Compound & Space group & expt. & Method & Remark & Average volume per atom [Å3/atom] \\
\hline
β-TaNO & P2$_{1}$/c, No. 14 & volume 10.66 Å³/atom (diffraction) & SevenNet-0 (machine-learned potential) & - & 10.9 \\
gamma-indium monoselenide & - & - & PBE+D3(BJ) & - & 29.3 \\
orthorhombic PdSn & - & volume 18.74 Å³/atom (diffraction) & PET-MAD-S 1.6 (machine-learned potential) & - & 19.6 \\
Sb2Te3 & C2/m & Sb2Te3 (R-3m): volume 31.24 Å³/atom (diffraction) & PET-OMat-S+D3(BJ) (machine-learned potential) & doubtful & 32.0 \\
dreyerite (bismuth vanadate) & - & volume 14.63 Å³/atom (diffraction) & PET-OMat-S+D3(BJ) (machine-learned potential) & - & 14.6 \\
Zr$_{2}$Co$_{2}$BiSb & P-4m2, No. 115 & - & PET-OMat-S (machine-learned potential) & - & 19.5 \\
Sr2PdAu3Ge4 & C222 & - & PET-MAD-S 1.6 (machine-learned potential) & - & 20.9 \\
Mo$_{3}$CrN$_{4}$ & P-3m1, No. 164 & - & PET-OMat-S (machine-learned potential) & - & 9.7 \\